Calculated properties

| Formula | Symmetry | Functional | Remark | Result | experiment |
|---|---|---|---|---|---|
| intermetallic Cu2Ga2Al | P-3m1, trigonal | r2SCAN | - | net magnetic moment 0.00 μB/atom | - |
| YCuCl4 (yttrium copper chloride) | I41/a, tetragonal | r2SCAN | - | volume 22.0 Å³/atom | - |
| Gd3O4I | I-4m2, tetragonal | BEEF-vdW | the magnetic order is undecided | largest atomic moment 6.79 μB; magnetisation 0.49 T; lead of parallel spins over the best other order -5 meV per magnetic atom | - |
| Rb2Li3InO4 (rubidium lithium indium oxide) | Ibam, orthorhombic | r2SCAN | - | volume 14.8 Å³/atom | - |
| ZrNa2TeO6 | P21/c, monoclinic | r2SCAN | - | density 5.04 g/cm³; energy above competing phases -33 meV/atom; cohesive energy 4.96 eV/atom | - |
| Sr3V2O8 | R-3m | r²SCAN+rVV10 | - | volume 13.8 Å³/atom | volume = 14.10 Å³/atom (diffraction) |
| NiThN2 (nickel thorium nitride) | P-421m, tetragonal | r2SCAN | - | volume 12.9 Å³/atom | - |
| MoS2, doped with 10^19.5 cm⁻³ Nb, grown at 1100 °C with anion share 0.7 | - | r²SCAN | an upper limit | log10 of the compensating charge per cm³ 12 | - |